* tetragonal RbLi₄Br₅ [I-4, no. 82]: r²SCAN cell volume per atom 28.9 Å3/atom
* tetragonal Mn₂SeS [P4/nmm, no. 129]: r²SCAN cell volume per atom 22.9 Å3/atom
* orthorhombic Nb₃B₄ [Immm, no. 71]: r²SCAN cell volume per atom 10.5 Å3/atom [measured: volume = 10.97 Å³/atom (diffraction)]
* BaO [P4/nmm]: r²SCAN cell volume per atom 18.5 Å3/atom
* Cs2RbCrO4 [P21]: r2SCAN+U cell volume per atom 21.9 Å3/atom
* BaCoMnOS2 [P21/m]: r²SCAN cell volume per atom 21.0 Å3/atom
* monoclinic Mn₃Fe₂Se₆ [C2, no. 5]: r²SCAN cell volume per atom 24.6 Å3/atom
* tetragonal KLiFeSe₂ [I-4m2, no. 119]: r²SCAN cell volume per atom 23.2 Å3/atom
* monoclinic Cr₃OsO₆(OH)₂ [C2/m, no. 12]: r²SCAN cell volume per atom 8.9 Å3/atom
* Sc5S6 [C2/m]: r2SCAN+rVV10 cell volume per atom 18.8 Å3/atom
* tetragonal Sr₂ZnReO₆ [I4/m, no. 87]: GGA-PBE cell volume per atom 12.8 Å3/atom [measured: volume = 12.46 Å³/atom (diffraction)]
* orthorhombic HSi₃O₅F [Ama2, no. 40]: r²SCAN cell volume per atom 20.9 Å3/atom
* orthorhombic Ag₂BiTeI₃ [Amm2, no. 38]: r2SCAN+rVV10 cell volume per atom 34.6 Å3/atom
* cubic Co₃AuN [Pm-3m, no. 221]: GGA-PBE cell volume per atom 11.3 Å3/atom
* tetragonal InMo₄O₆ [P4/mbm, no. 127]: r²SCAN cell volume per atom 12.2 Å3/atom
* Mn2TaO6 [P42/mnm]: r²SCAN cell volume per atom 10.3 Å3/atom
* La5Pt2In4 [Pbam]: r²SCAN cell volume per atom 27.9 Å3/atom
* CsSrI3 [R-3]: HSE cell volume per atom 56.0 Å3/atom
* hexagonal LiBeAs [P6₃/mmc, no. 194]: r2SCAN+rVV10 cell volume per atom 15.4 Å3/atom [measured: LiBeAs (P4/nmm): volume = 14.57 Å³/atom (diffraction)]
* rhombohedral Pb₂LuNbO₆ [R3, no. 146]: HSE cell volume per atom 14.5 Å3/atom
* tetragonal Sm₃Bi [I-4, no. 82]: r²SCAN cell volume per atom 32.9 Å3/atom
* CsCuVF6 [C2/c]: r2SCAN+U cell volume per atom 15.6 Å3/atom
* orthorhombic mercury(II) bromide iodide [Pnma, no. 62]: r2SCAN+D4 cell volume per atom 36.5 Å3/atom
* FeB-type hafnium monosilicide: r²SCAN cell volume per atom 16.9 Å3/atom [measured: volume = 16.97 Å³/atom (diffraction)]
* monoclinic barium carbide [C2/c, no. 15]: r2SCAN+rVV10 cell volume per atom 22.9 Å3/atom
* tetragonal Li₂InAlS₄ [P-42m, no. 111]: r2SCAN+rVV10 cell volume per atom 20.8 Å3/atom
* rhombohedral Na₃VO₄·3H₂O [R3, no. 146]: r2SCAN+U+rVV10 cell volume per atom 9.2 Å3/atom
* orthorhombic NaFeGeF₇ [Imma, no. 74]: r²SCAN cell volume per atom 14.3 Å3/atom
* tetragonal rubidium permanganate [I4₁/a, no. 88]: GGA-PBE cell volume per atom 18.8 Å3/atom [measured: RbMnO4 (Pnma): volume = 17.42 Å³/atom (diffraction)]
* Ni2MnCl6 [P-31m]: r2SCAN+U cell volume per atom 22.2 Å3/atom
* monoclinic Cs₅GdO₃Te [Cm, no. 8]: GGA-PBE cell volume per atom 38.7 Å3/atom
* trigonal Cs₂LiRuBr₆ [P-3m1, no. 164]: r2SCAN+rVV10 cell volume per atom 30.2 Å3/atom